DFT results

Sr₂GaSbP (space group P2₁/m), (010)-oriented surface, t_film = 4.4 Å by LDA (remark: doubtful: it includes the strain energy of another functional's geometry) => surface energy γ 0.8 J m-2
Co₂Pt₂Cu (space group Imm2), (010)-oriented surface, t_film = 5.4 Å by PBEsol => density of states within about 0.2 eV of the Fermi energy 1.201 states/eV per atom, spin polarization near E_F -54.87 %, largest on-site spin moment 1.981 Bohr magnetons
NaGaO₂ (space group I4̄2d), (110)-oriented surface, t_film = 5.5 Å by LDA => E_vac − E_VBM 5.7 eV
Pt₃AgCu₄ (space group Pmm2) by r2SCAN => calculated band gap 0.0 eV
Rb2PdF6 (space group Fm-3m) by r2SCAN => cell volume per atom 17 A^3/atom; vs experiment: volume 17.48 Å³/atom (diffraction)
PbCd₄Te₅ (space group Imm2), (100)-oriented surface, t_film = 6.9 Å by PET-OMat-S (machine-learned potential) => surface energy γ 0.2 J m-2
TiTaNb₆ (space group Amm2) by OFR2 => density of states within about 0.4 eV of the Fermi energy 1.443 states/eV per atom
BiAsSe (space group Pnma) by HSE06 (remark: doubtful: it includes the strain energy of another functional's geometry) => formation energy -0.2 eV/atom
Al₂TaNbO₈ (space group Cm) by PBEsol => formation energy -2.9 eV/atom
Ta₄NbV₃C₈ (space group Pmm2), neutral carbon vacancy (site 3 of 6), 32-atom host supercell by SOGGA => density of states within about 0.4 eV of the Fermi energy 0.433 states/eV per atom
CrIr₂ (space group P6̄2m), neutral iridium vacancy (12-fold site), 27-atom cell, Cr-rich growth conditions by optB86b-vdW (remark: doubtful: it includes the strain energy of another functional's geometry) => formation energy E_f 2.0 eV
MoGa₅ (space group C2/c), zinc dopant on a gallium site (10-fold site), site fraction 1/30 by r2SCAN => substitution energy E_sub -0.2 eV